First-principles data

TiMo₃Al₂C₂ in #156, +2% uniaxial strain along [0001] | DFT (PBEsol) | volume per atom 13.2 A^3/atom
PbTaCSn in #156 | DFT (PBE) | volume per atom 22.1 A^3/atom
RbNaLi2O2 in Pmn21, -1.2% uniaxial strain along [001] | DFT (PBEsol) | volume per atom 15.5 A^3/atom
Gd₂V₂Cr₂P₅ in #72 | PBE+U | volume per atom 15.4 A^3/atom
MnFeCr₄S₈ in #216, -3% uniaxial strain along [110] | DFT (PBEsol) (remark: not the ground state) | volume per atom 17.1 A^3/atom
RuRh in #166 | DFT (PBEsol) | volume per atom 13.4 A^3/atom
SnHfSi₂O₈ in #10, Pm order with 67% unlike pairs | r2SCAN meta-GGA | volume per atom 10.0 A^3/atom
antifluorite lithium selenide | DFT (PBE) | volume per atom 18.0 A^3/atom; vs observed: volume = 18.05 Å³/atom (diffraction)
rutile germanium dioxide, -3% uniaxial strain along [001] | PET-OMAD-S (machine-learned potential) | volume per atom 9.3 A^3/atom; vs observed: unstrained GeO2 (P42/mnm): volume = 9.21 Å³/atom (diffraction)
Ga5AlN6 in R3, -1.6% uniaxial strain along [0001] | DFT (PBE) | volume per atom 11.5 A^3/atom
VCoB₂ in #119, at 2.5 GPa | r2SCAN meta-GGA | volume per atom 8.2 A^3/atom
BaSrTi₂O₆ (BST50) in #123, -1% uniaxial strain along [001] | rigid-ion Morse (force field) | volume per atom 12.4 A^3/atom
In8Sb7As in R3 | DFT (PBEsol) | volume per atom 30.5 A^3/atom
Hf₃Sn₃N₈ in #166, -1% biaxial strain in the (11-20) plane | PET-MAD-S 1.6 (machine-learned potential) | volume per atom 12.9 A^3/atom
ordered MoS₁.₅Se₀.₅ in #11, -1.2% biaxial strain in the (001) plane | DFT-LDA | volume per atom 17.3 A^3/atom
Ta₃VO₁₀ in #6 | PET-OMat-S (machine-learned potential) | volume per atom 13.7 A^3/atom
TaTi₃Si₄ in #47, -0.8% uniaxial strain along [100] | DFT-LDA | volume per atom 14.2 A^3/atom
Be₂SnSiN₄ in #121 | DFT-LDA | volume per atom 9.4 A^3/atom
CaSrTi₂O₆ in #123, at 3 GPa | r2SCAN meta-GGA | volume per atom 11.6 A^3/atom
γ-H₂CdO₂ | DFT-LDA | volume per atom 9.2 A^3/atom; vs observed: volume = 9.85 Å³/atom (diffraction)
NaCl-type ytterbium monosulfide | PBE+SOC | volume per atom 21.4 A^3/atom; vs observed: volume = 22.87 Å³/atom (diffraction)
CsRbSnFI₅ in #44 | DFT (PBEsol) | volume per atom 41.2 A^3/atom
Ge₃S₂Se in #164 | DFT (PBEsol) | volume per atom 19.8 A^3/atom
Li₆S₂HCl in #5 | PET-OMat-S+D3(BJ) (machine-learned potential) | volume per atom 16.0 A^3/atom